Simulation summary

Experiment gives W (Im-3m) a plasma energy of 7 eV (infrared surface-wave interferometry). Experiment gives W (Im-3m) a product of resistivity and mean free path of 10.1 10⁻¹⁶ Ω m² (film, by Fuchs' model, Fuchs-Sondheimer fit of resistivity against thickness).
Q: What does PBEsol give for W [Im-3m]?
A: The density of states N(E) averaged over approximately E_F ± 0.4 eV is 0.470 states/eV per atom, the direction-averaged Drude plasma frequency is 7.830 eV and the ρ_0λ averaged over transport directions is 7.878 10⁻¹⁶ Ω m².

Task: estimate the WC result for Nb6GaSn [Pm-3].
Answer: density of states N(E) averaged over approximately E_F ± 0.4 eV 1.187 states/eV per atom

Q: What does LDA give for LaYSn6 [Fm-3m]?
A: The density of states N(E) averaged over approximately E_F ± 0.4 eV is 0.547 states/eV per atom and the highest Γ-point phonon frequency of the simulation cell is 163.6 cm^-1.

Q: What does PBEsol give for cubic Hf4C3N [Pm-3m, cubic] (remark: doubtful)?
A: The density of states N(E) averaged over approximately E_F ± 0.4 eV is 0.179 states/eV per atom.

Q: What does LDA give for Zr2ScB6 [R-3m]?
A: The density of states N(E) averaged over approximately E_F ± 0.4 eV is 0.181 states/eV per atom, the Hill shear modulus is 241.4 GPa, the polycrystalline Young's modulus (Hill) is 545.2 GPa, the highest Γ-point phonon frequency of the simulation cell is 807.2 cm^-1, the enthalpy of mixing ΔH_mix from the P6/mmm end members ZrB2 and ScB2 is -10.46 meV per atom and the Poisson's ratio (Hill) is 0.129.

Task: estimate the PBEsol result for cubic Mg4Tl3Ag [Im-3m, cubic].
Answer: density of states N(E) averaged over approximately E_F ± 0.4 eV 0.350 states/eV per atom, Hill shear modulus 7.16 GPa, polycrystalline Young's modulus (Hill) 20.42 GPa, highest Γ-point phonon frequency of the simulation cell 213.9 cm^-1, enthalpy of mixing ΔH_mix from the Pm-3m end members MgTl and MgAg 46.38 meV per atom and Poisson's ratio (Hill) 0.426

Task: estimate the LDA result for hexagonal titanium diboride.
Answer: density of states N(E) averaged over approximately E_F ± 0.4 eV 0.127 states/eV per atom

Q: What does PBEsol give for orthorhombic YRu2Si2 [Fmmm, orthorhombic]?
A: The density of states N(E) averaged over approximately E_F ± 0.4 eV is 0.504 states/eV per atom, the Hill shear modulus is 83.11 GPa, the polycrystalline Young's modulus (Hill) is 213.4 GPa, the highest Γ-point phonon frequency of the simulation cell is 403.2 cm^-1, the Poisson's ratio (Hill) is 0.284 and the longitudinal wave speed c_L in a polycrystal is 6.228 km s⁻¹.

Task: estimate the PBE result for rock-salt indium mononitride.
Answer: density of states N(E) averaged over approximately E_F ± 0.4 eV 0.042 states/eV per atom

Q: What does RPBE give for Ba [Fm-3m]?
A: The density of states N(E) averaged over approximately E_F ± 0.4 eV is 1.263 states/eV per atom, the direction-averaged Drude plasma frequency is 3.314 eV, the ρ_0λ averaged over transport directions is 20.46 10⁻¹⁶ Ω m² and the energy relative to bcc is 148.6 meV per atom.

Q: What does PBEsol give for tetragonal Sc2SN [P4/mmm, tetragonal] (remark: doubtful)?
A: The density of states N(E) averaged over approximately E_F ± 0.4 eV is 0.269 states/eV per atom.

Q: What does optB88-vdW give for rock-salt lanthanum monotelluride [Fm-3m, cubic]?
A: The density of states N(E) averaged over approximately E_F ± 0.4 eV is 0.570 states/eV per atom.